Calculated properties

formula; symmetry; system; theory; result; observed
SrNb2O6; Pmc21; -; G0W0 with spin-orbit coupling; theoretical energy gap 3.64 eV; SrNb2O6 (P21/c): band gap = 4.18 eV (powder, UV-vis diffuse reflectance absorption edge)
La6ScTl; Fm-3m, No. 225; -; r2SCAN; average volume per atom 33.2 A^3/atom; -
SrCuGe3; I4mm; -; PBEsol; formation enthalpy -0.39 eV/atom; -
LuAgSe2; P-3m1, No. 164; temperature: 300, carriers: holes, doping: 19; strained cells' stresses (r2SCAN+rVV10); longitudinal modulus used as AMSET input 97 GPa; -
sodium tetrathioarsenate (Na3AsS4); P-421c, No. 114; -; PBEsol; ρ 2.63 g cm⁻³; -
PbSb2Te4; R-3m; -; r2SCAN, of the electrons alone; "birefringence δ 0.945; n 5.620"; -
KNa2VO4; P21/m, No. 11; -; r2SCAN; "ρ 2.78 g cm⁻³; cohesive energy 4.72 eV/atom"; -
Zr3C2Bi2; R-3m, No. 166; -; r2SCAN+rVV10; average volume per atom 19.8 A^3/atom; -
Mo2GaC MAX phase; P63/mmc, No. 194; -; r2SCAN; average volume per atom 13.2 A^3/atom; -
Li2WO3(TeO3); P3; -; r2SCAN+rVV10; "ρ 6.26 g cm⁻³; decomposition energy (negative if stable) 52 meV/atom; cohesive energy 5.12 eV/atom"; Li2WO3(TeO3) (P21/c): density = 5.729 g/cm³ (calculated from unit cell)
GaPSeS3; P1, No. 1; -; r2SCAN+rVV10; formation enthalpy -0.47 eV/atom; -
Lu2RhCl2; P-3m1, No. 164; -; r2SCAN+rVV10; "ħω_p (largest principal component) 3.04 eV; largest minus smallest principal plasma frequency 2.33 eV"; -
PbGe2Se3; Cc; -; r2SCAN+rVV10; formation enthalpy -0.35 eV/atom; -
Li2Cu3Al; R-3m, No. 166; -; r2SCAN; net spin moment 0.00 μB per atom; -
Li4SrAs2; R-3m; -; r2SCAN; average volume per atom 19.2 A^3/atom; -
Li2HgOBr2; Cmc21, No. 36; -; r2SCAN+rVV10; "lowest optical phonon frequency ω_opt(Γ) 43 cm-1; frequency of the highest optical mode at the Γ point (LO–TO splitting included) 626 cm-1; mean infrared-active phonon frequency 68 cm-1"; -
defect chalcopyrite CdAl2Te4; I-4, No. 82; wavelength: 2090; at 2090 nm, r2SCAN carried to HSE06's gap by Miller's rule; "maximum phase-matched effective nonlinear coefficient at 2090 nm 0.00 pm/V; nonlinear optical figure of merit d²/n³ for phase matching at 2090 nm 0.00 pm²/V²; orientationally averaged second-order non-linear coefficient d for a 2090 nm pump 31.54 pm/V; d_max at 2090 nm for E(2ω) ∥ E(ω) 43.09 pm/V"; -
potassium azide (KN3); P4/mmm, No. 123; -; DD-RSH-CAM; theoretical energy gap 7.32 eV; -
trivanadium tetrasulfide (V3S4); C2/m, No. 12; -; r2SCAN; "ρ 4.01 g cm⁻³; decomposition energy (negative if stable) -38 meV/atom; cohesive energy 4.99 eV/atom; N(E_F) 0.07 per eV per atom"; -
AgAlO2; Pna21; -; r2SCAN; effective mass of electrons 0.39 m_e; -
NaMo2O6; Fm-3m, No. 225; -; r2SCAN; "width of the transparency window above the lowest plasmon 0.97 eV; spectral bandwidth of optical hyperbolicity 0.00 eV; CIELAB chroma 32; CIE 1976 lightness (L*) 37; a* -2; yellowness (b*) -32"; -
CuGaGe2P4; I-4; -; r2SCAN; "ρ 4.32 g cm⁻³; decomposition energy (negative if stable) -13 meV/atom; cohesive energy 3.75 eV/atom"; -
Li2RhGe; F-43m, No. 216; -; r2SCAN; net spin moment 0.00 μB per atom; -
BaCuF4; Cmc21, No. 36; -; r2SCAN+rVV10; "largest atom-resolved magnetic moment 0.74 μ_B; saturation magnetization 0.00 T; energy gain of the FM state over the most stable alternative spin configuration -34 meV per magnetic atom"; -